| Compound | Space group | Case | Method | Remark | Cell volume per atom [Å3/atom] | experiment |
|---|---|---|---|---|---|---|
| Ca3Zn2Ga | P-3m1 | - | MACE-MPA-0 (machine-learned potential) | - | 24.9 | - |
| AlGaO3 | R3c | - | r2SCAN | - | 9.1 | - |
| TlSbTe2 | R-3m | - | PBEsol | - | 32.4 | volume 32.93 Å³/atom (diffraction) |
| ScV2Si4 | I4/mmm | under an applied pressure of 8 GPa | PET-OMAD-S (machine-learned potential) | - | 12.9 | - |
| HfZrFe4 | P-3m1 | - | r2SCAN | - | 14.8 | - |
| MgCdTe2 | P4/mmm | - | PBEsol | - | 26.5 | - |
| Cs2RbTaS2Se2 | Ccc2 | - | r2SCAN | - | 38.0 | - |
| RbKSrCr2O8 | R3m | ε_biax = +1.5% in the (0001) plane | HSE06 | - | 16.2 | - |
| ordered Hg0.5Zn0.5Se0.5Te0.5 | P3m1 | - | SevenNet-0 (machine-learned potential) | - | 30.1 | - |
| WAg2Ni2 | C2/m | -3% biaxial strain in the (001) plane | r2SCAN | - | 14.4 | - |
| Cr4ZnGa | P4/nmm | - | PBEsol | not the ground state; doubtful | 12.2 | - |
| ordered VRhGa0.5Al0.5 | P-6m2 | - | HSE06 | - | 13.5 | - |
| In5MnPt6 | Immm | - | HSE12 | - | 17.3 | - |
| Ta2Pb | I4/mmm | - | AM05 | - | 19.4 | - |
| Cr2InC | P63/mmc | - | PET-OMat-S (machine-learned potential) | - | 12.9 | - |
| InGaNAs | Pm | - | LDA | - | 18.4 | - |
| Ga2S2Te | I41md | ε_biax = -1% in the (110) plane | SevenNet-0 (machine-learned potential) | - | 26.8 | - |
| C2Cl4N3P | Cmcm | under an applied pressure of 2 GPa | HSE06+D3 | - | 17.8 | - |
| VCrIr6 | P4/mmm | - | PBEsol | - | 13.6 | - |
| ordered Ba0.25Sr0.25Ca0.5Se2 | P422 | - | PBEsol | - | 26.0 | - |
| Ni7Pd2 | P-62m | - | HSE06 | doubtful: the cell isn't fully relaxed | 12.8 | - |
| Ti5TaPt6 | Cmmm | - | EAM (force field) | - | 16.2 | - |
| LuSc3O6 | R-3 | - | PBEsol | - | 12.8 | - |
| CoAu3Al4 | P-3m1 | - | PET-OMat-S (machine-learned potential) | - | 17.6 | - |